crystal, space group, system, method, remark, result, measured
hexagonal Br2InP2V, "P-6m2, #187", (0001) in-plane biaxial strain of -1%, DFT (LDA), -, cell volume per atom 21.5 Å^3/atom, -
tetragonal ordered LiCl0.8Br0.2, "I4/mmm, #139", -, PW91, -, cell volume per atom 17.8 Å^3/atom, -
trigonal Al3GaIn2N6, "P3m1, #156", -, DFT-PBE, -, electron effective mass m* 0.17 m0, -
2H-Au, -, -, PET-MAD-S 1.6 (machine-learned potential), -, cell volume per atom 17.9 Å^3/atom, volume 17.77 Å³/atom (diffraction)
pre-perovskite PbTiO3, I4/m, -, MACE-MPA-0 (machine-learned potential), -, cell volume per atom 15.4 Å^3/atom, "volume 14.65 Å³/atom (293 K, diffraction)"
FeNi2O3, P-3m1, "+1.6% biaxial strain in the (10-10) plane, other dimensions held", DFT-PBEsol, not the ground state, average nearest-neighbor distance 2.089 Å; minimum distance from O to its nearest neighbors 2.072 Å; longest O bond length in the first coordination shell 2.136 Å, -
zinc blende Sn0.5Ge0.5, -, (110) in-plane biaxial strain of -1%, GFN1-xTB (tight binding), -, strain-induced change in total energy 1.559 meV per atom; ⟨σ∥⟩ (tension positive) -0.921 GPa, -
hexagonal CoSiTi, "P-62m, #189", (0001) in-plane biaxial strain of +1%, DFT-PBE, -, frequency of the lowest Γ-point optical mode (negative values denote imaginary frequencies) 93.51 1/cm, -